First-principles data

compound & space group & case & experimental value & functional & remark & result \\
\hline
monoclinic Ti$_{4}$B$_{2}$O$_{11}$ & P2/c, No. 13 & - & - & r2SCAN & - & elastic shear modulus 78 GPa; Young modulus 201 GPa \\
rhombohedral BaNi$_{2}$(AsO$_{4}$)$_{2}$ & R$\bar{3}$, No. 148 & - & volume 12.82 Å³/atom (diffraction) & r2SCAN & - & volume per atom 12.9 Å³/atom \\
tetragonal Ba$_{2}$GaZrO$_{5}$F & P4mm, No. 99 & - & - & HSE06 & - & E$_{form}$ -3.01 eV per atom \\
trigonal KSc$_{2}$Ti$_{2}$B$_{6}$O$_{2}$ & P$\bar{3}$m1, No. 164 & - & - & r2SCAN & - & proportion of the equilibrium particle surface occupied by the dominant facet type 77 %; elongation of the Wulff shape 1 \\
cubic MgFeIr$_{2}$ & Fm$\bar{3}$m, No. 225 & (331) surface plane & - & r2SCAN & - & surface energy per unit area 2.42 J/m^2 \\
tetragonal Ta$_{3}$Se & P4$_{2}$/nbc, No. 133 & - & - & r²SCAN+rVV10 & - & magnetization M 0.00 Bohr magnetons per atom \\
Co4Ge3As & Pmn21 & (010) surface & - & r2SCAN & - & surface energy per unit area 1.85 J/m^2 \\
monoclinic TaWB$_{2}$ & C2/m, No. 12 & - & - & RPBE & −1.33 eV and −0.90 eV on other faces & RPBE-calculated nitrogen adsorption energy ΔE_N* -1.14 eV \\
triclinic GeSeS & P$\bar{1}$, No. 2 & - & - & r2SCAN & - & ε$_{elec}$ from r2SCAN 5.47 \\
trigonal TeS$_{2}$ & P$\bar{3}$m1, No. 164 & - & - & HSE06 & - & theoretical direct gap E$_{g}$^dir 0.68 eV \\
orthorhombic Zn$_{2}$Ga$_{7}$As$_{9}$ & Imm2, No. 44 & (100) surface plane & - & r2SCAN & - & surface energy per unit area 0.71 J/m^2 \\
orthorhombic IrPt$_{7}$Si$_{2}$ & Pmm2, No. 25 & - & - & r2SCAN & - & volume per atom 15.4 Å³/atom \\
Ca16Ti15TeO48 & P1 & - & - & r²SCANh & - & theoretical VBM–CBM gap 2.01 eV \\
hexagonal Ta$_{4}$BeB$_{7}$ & P6$_{3}$/mmc, No. 194 & (10$\bar{1}$1) surface plane & - & r2SCAN & - & surface energy per unit area 2.06 J/m^2 \\
tetragonal BeZnPo$_{2}$ & I$\bar{4}$2d, No. 122 & H at an interstitial site & - & r²SCAN, against HSE06's band edges & - & donor ionization energy 0.84 eV; acceptor transition level relative to the valence band maximum 0.55 eV; ionisation energy of the defect's deepest level with respect to the closer band edge 0.55 eV; H⁺ interstitial formation energy at the valence band edge 1.44 eV \\
monoclinic CaAs$_{2}$ & P2$_{1}$/m, No. 11 & - & - & r²SCAN+rVV10 & - & bulk elastic modulus 53 GPa \\
tetragonal MgZnHfS$_{4}$ & P4$_{1}$22, No. 91 & - & - & r²SCAN+rVV10 & - & theoretical direct gap E$_{g}$^dir 1.12 eV \\
CaGeO$_{3}$ garnet & - & - & - & r²SCAN+U, scaled to measurement & - & Mn²⁺ luminescence energy from r2SCAN+U 1.95 eV \\
rhombohedral TlBiS$_{2}$ & R$\bar{3}$m, No. 166 & - & - & r2SCAN & - & ρ 7.26 g cm⁻³; energy above the convex hull of competing phases -19 meV per atom; cohesive energy of the solid 3.06 eV per atom \\
trigonal Sc$_{6}$Nb$_{3}$C$_{8}$ & P$\bar{3}$1m, No. 162 & H at an interstitial site & - & PBEsol & - & binding energy of a single interstitial H atom 1.45 eV; relaxation volume of one H interstitial -2.0 Å3; difference in total cell magnetic moment (with minus without one interstitial H atom) 0.00 μB \\
orthorhombic VCo$_{2}$B$_{4}$ & Immm, No. 71 & - & - & r2SCAN & - & magnetization M 0.00 Bohr magnetons per atom \\
KLaS2 & R-3m & - & - & r²SCAN+rVV10 & - & minimum energy separation to the next conduction band for states near the CBM 1.15 eV; lightest principal electron mass 0.69 m_0; electron effective mass in the heaviest direction 0.70 m_0; energy of the lowest opposite-spin conduction state above the conduction band minimum 0.00 eV; vertical energy gap from the conduction band edge to the next band up 1.29 eV; minimum energy spacing between the highest and second-highest valence bands near the band edge 0.00 eV \\
MnCo2Ni2Al5 & R-3m & (10-17) surface & - & r2SCAN & - & work function 4.48 eV \\
monoclinic LiSr$_{2}$MgZnGaN$_{4}$ & P2$_{1}$, No. 4 & - & - & HSEsol & - & theoretical direct gap E$_{g}$^dir 2.78 eV; bandgap calculated with spin–orbit coupling (SOC) 2.77 eV; ρ 5.04 g cm⁻³; energy above the convex hull of competing phases 13 meV per atom \\
rhombohedral CaCu$_{3}$Pt$_{3}$O$_{8}$ & R3, No. 146 & - & - & r2SCAN & - & largest local moment 0.33 μB; saturation magnetisation μ_0M_s 0.00 T; magnitude of the spin polarisation P at the Fermi energy 0.00 %; E(lowest non-FM order) − E(FM) -4 meV per magnetic atom \\
triclinic TlAg$_{31}$O$_{16}$N$_{16}$S$_{8}$ & P1, No. 1 & - & - & r²SCANh & - & volume per atom 15.1 Å³/atom \\
monoclinic Cu$_{7}$TiTa$_{7}$TcN$_{16}$ & C2/m, No. 12 & - & - & r2SCAN & - & ρ 8.73 g cm⁻³; energy above the convex hull of competing phases 205 meV per atom; cohesive energy of the solid 5.98 eV per atom \\
monoclinic Mg$_{2}$InGaI$_{6}$ & P2$_{1}$/m, No. 11 & (001) surface plane & - & r²SCAN+rVV10 & - & surface energy per unit area 0.15 J/m^2 \\
trigonal CaCuI & P$\bar{3}$m1, No. 164 & (0001) surface plane & - & r2SCAN & - & surface energy per unit area 0.03 J/m^2 \\
orthorhombic BaMgSe$_{2}$ & Pnma, No. 62 & - & - & r2SCAN & - & ρ 4.44 g cm⁻³; energy above the convex hull of competing phases 17 meV per atom; cohesive energy of the solid 4.12 eV per atom \\
tetragonal Hg$_{2}$SnGeAs$_{4}$ & I$\bar{4}$, No. 82 & (102) surface plane & - & r²SCAN+rVV10 & - & surface energy per unit area 0.62 J/m^2 \\
La3RuPt2In3 & P-62m & - & - & LDA & - & magnetization M 0.00 Bohr magnetons per atom \\